DFT results

## TaWS₂Se₂ in P3m1, trigonal, +0.5% biaxial strain in the (0001) plane
GGA-PBEsol results
computed band gap Eg: 0.0 eV

## fluorite-type tin(IV) oxide
GGA-PBEsol results
remark: doubtful: the gap is so narrow that the bands may be crossed or inverted
computed band gap Eg: 0.1 eV
experiment: SnO2 (phase not stated): band gap = 3.5 eV (approximate value, undoped n-type)

## WSeS (tungsten sulfide selenide) in P-6m2, hexagonal
HSE results
computed band gap Eg: 1.1 eV
experiment: WSeS (P3m1): optical gap = 1.84 eV (film, 1 layer, photoluminescence band centre)

## ilmenite lithium metaniobate
mBJ results
computed band gap Eg: 4.7 eV
experiment: LiNbO3 (R3c): optical gap = 3.81 eV (optical absorption)